HSEsol run on ordered In₀.₅Ga₀.₅S, nanosheet, +1% biaxial strain in its plane finished: calculated E_g (direct) = 2.528 eV
r2SCAN+rVV10 run on GeSb2S4, sheet, -1.2% uniaxial strain in its plane, at right angles to a shortest lattice vector finished: calculated E_g (direct) = 0.531 eV
TPSS run on SnGe2O6 (space group C2), -1.2% biaxial strain in the (001) plane finished: calculated E_g (direct) = 2.754 eV
HSE03 run on perovskite NaSbO3 (space group Pnma), started as Pnma finished: calculated E_g (direct) = 2.725 eV [experimental value: NaSbO3 (ilmenite, R-3): band gap 3.6 eV]
GW (G0W0 from PBE) run on ordered Hf₀.₅Ti₀.₅O₂ (space group I4̄m2) finished: calculated E_g (direct) = 4.153 eV
DFT-LDA run on ordered ZnS₀.₅Se₀.₅ (space group P3m1), -2.4% biaxial strain in the (0001) plane finished: calculated E_g (direct) = 1.412 eV
HSE06 hybrid DFT run on ordered Ga₀.₅Al₀.₅N (space group P3m1) finished: calculated E_g (direct) = 3.851 eV
HSE06@PBE run on HfSiC₂ (space group P6₃mc) finished: calculated E_g (direct) = 1.836 eV
DFT-LDA run on Cs₄TiGeCl₁₂ (space group R3̄m) finished: calculated E_g (direct) = 2.175 eV
GGA-PBE run on ordered Hf₀.₂₅Zr₀.₇₅O₂ (space group P4̄m2) finished: calculated E_g (direct) = 4.129 eV
GGA-PBE run on ordered In₀.₂₅Ga₀.₂₅Sc₀.₅N (space group P4̄2m) finished: calculated E_g (direct) = 1.828 eV
GW (G0W0 from PBE) run on ordered Mg₀.₅Zn₀.₅O (space group P4/mmm) finished: calculated E_g (direct) = 4.806 eV [experimental value: Mg0.5Zn0.5O (alloy, P63mc): band gap 4.5 eV (film)]
GGA-PBEsol run on ScSbO₄ (space group P4̄m2) (remark: doubtful: the gap is so narrow that the bands may be crossed or inverted) finished: calculated E_g (direct) = 0.414 eV
GW (G0W0 from PBEsol) run on Ge2Si (space group C2/m), -0.5% biaxial strain in the (001) plane finished: calculated E_g (direct) = 1.492 eV
LAK run on SnSi5C6 (space group Cm), -3.6% biaxial strain in the (001) plane finished: calculated E_g (direct) = 3.197 eV
GGA-PBEsol run on Li2TaNbO6 (space group C2), +1.5% biaxial strain in the (001) plane finished: calculated E_g (direct) = 3.810 eV
PBE+D3 run on CdZn₂S₃ (space group R3), -1% biaxial strain in the (0001) plane finished: calculated E_g (direct) = 1.536 eV
HSE06@PBE run on WGeO₄ (space group Pnna), +1% biaxial strain in the (010) plane, other dimensions held finished: calculated E_g (direct) = 2.528 eV
GGA-PBEsol run on h-ScN (space group P63/mmc) finished: calculated E_g (direct) = 1.054 eV [experimental value: ScN (rock-salt, Fm-3m): smallest direct gap 2.1 eV]
mBJ run on ordered ZnSe₀.₇₅Te₀.₂₅ (space group P3m1) finished: calculated E_g (direct) = 1.845 eV
HSE06@PBE run on CaZn₂P₂ (space group P3̄m1) finished: calculated E_g (direct) = 1.921 eV
PBE+D3(BJ) run on SnPtS₃Se (space group P3m1), -1.6% biaxial strain in the (0001) plane finished: calculated E_g (direct) = 1.333 eV
HSE06@PBE run on GaB₂P₃ (space group Cmc2₁) finished: calculated E_g (direct) = 1.231 eV
HSE06 hybrid DFT run on ScTeI, nanosheet finished: calculated E_g (direct) = 2.728 eV
HSE06 hybrid DFT run on In6Se7 (space group P21/m), +1.6% uniaxial strain along [010] finished: calculated E_g (direct) = 0.504 eV [experimental value: unstrained In6Se7 (P21/m): smallest direct gap 0.81 eV (20 K, microthermoreflectance)]
vdW-DF-C09 run on rutile magnesium fluoride (space group P4₂/mnm) finished: calculated E_g (direct) = 6.843 eV [experimental value: band gap 12.4 eV (reflectance)]
GGA-PBE run on wurtzite MgTe (space group P63mc), -1% biaxial strain in the (11-20) plane finished: calculated E_g (direct) = 2.397 eV [experimental value: unstrained MgTe (β, wurtzite, P63mc): band gap 3.49 eV (direct)]
PBE0 run on rubidium fluoride (space group F4̄3m) finished: calculated E_g (direct) = 7.561 eV [experimental value: RbF (rock salt, Fm-3m): band gap 10.3 eV (mostly low-temperature values)]
optB88-vdW run on ordered Mg₀.₅Hg₀.₅I₂ (space group P4̄m2), +1.5% biaxial strain in the (001) plane finished: calculated E_g (direct) = 1.773 eV
RPBE run on CdHg₄ZnSe₆ (space group Cm), on the lattice of CdHg4ZnS6 finished: calculated E_g (direct) = 0.547 eV
GW (G0W0 from PBEsol) run on ordered SnS₀.₅Se₀.₂₅Te₀.₂₅ (space group Pm), +1% biaxial strain in the (100) plane finished: calculated E_g (direct) = 1.046 eV
GGA-PBE run on Pb2SSe (space group R3m) finished: calculated E_g (direct) = 1.221 eV [experimental value: PbS0.5Se0.5 (alloy, Fm-3m): band gap 0.33 eV (300 K)]